Calculated properties

## Rb2PdBr4 (rubidium tetrabromopalladate) (space group P4/mmm, tetragonal), keeping the K2PdBr4 lattice
DFT (PBEsol) results
remark: doubtful
average ε∞: 3.305
directionally averaged long-wavelength refractive index: 1.818

## SnGe2Te3 (space group P1, triclinic), P1 ordered phase, 50% dissimilar pairs
DFT (PBE) results
formation energy per atom: -0.15 eV atom⁻¹

## Hg5S4Se (space group I-4m2, tetragonal)
PET-OMat-S (machine-learned potential) results
volume: 27.7 Å^3/atom

## W3MoSe8 (space group Pmm2, orthorhombic)
PBE0 results
calculated band-gap energy: 1.96 eV

## La2ScAlO6 (space group R-3, rhombohedral), -0.8% equibiaxial strain in (0001)
DFT (PBEsol) results
lattice parameter a: 5.512 Å
unit-cell parameter c: 13.43 Å
mass density: 6.283 g cm⁻³
avg. NN distance rNN: 2.015 Å
shortest O–neighbor distance in the first coordination shell: 1.902 Å
longest center-to-vertex distance in the O coordination polyhedron: 2.059 Å

## Y2CdP2Br2 (space group R3m)
DFT-LDA results
calculated lowest direct bandgap: 0.360 eV

## cubic rubidium sulfide, at a pressure of 3 GPa
optB88-vdW results
volume: 34.2 Å^3/atom
expt.: Rb2S (Fm-3m) at ambient pressure: volume = 37.31 Å³/atom (diffraction)

## rock-salt BaSe (space group Fm-3m), at 1 GPa
DFT (PBE) results
remark: without LO-TO splitting
highest Γ-point phonon frequency: 107 cm⁻¹
expt.: BaSe (Fm-3m) at ambient pressure: highest zone-centre phonon = 100 cm⁻¹ (infrared reflection TO mode)

## MnMgSe2 (space group R3m)
DFT (PBEsol) results
remark: not the ground state
hole conductivity effective mass (directional harmonic mean): 0.295 m_e
highest spin moment of any atom: 4.328 μB

## MgZn2O3 (space group P3m1), P3m1 order with 17% unlike pairs
BLYP results
volume: 12.7 Å^3/atom

## CoNiCu (space group I4mm, tetragonal)
DFT (PBEsol) results
DOS within ~0.2 eV of EF: 0.920 states/eV per atom
average electron speed at the Fermi level: 3.103 10⁵ m/s
spin polarisation near the Fermi level: -64.64 %
highest spin moment of any atom: 1.731 μB

## MnFeCo3Ni3 (space group R-3m, rhombohedral), +0.8% equibiaxial strain in (0001)
DFT (PBEsol) results
magnetization M: 1.43 μB/atom

## B2NP (space group C2/m, monoclinic)
r2SCAN meta-GGA results
remark: doubtful: it includes the strain energy of another functional's geometry
formation energy per atom: -0.30 eV atom⁻¹

## wurtzite indium nitride
DFT (PBE) results
volume: 16.0 Å^3/atom
expt.: volume = 15.39 Å³/atom (diffraction)

## CdZn2O3 (space group I-4m2, tetragonal), keeping the MgZn2O3 lattice
DFT (PBEsol) results
avg. NN distance rNN: 1.944 Å
mean distance between the cadmium site and the 4 closest atoms: 2.116 Å

## LiCaVF6 (space group P-31c, trigonal), keeping the LiCaInF6 lattice
DFT (PBE) results
magnetization M: 0.22 μB/atom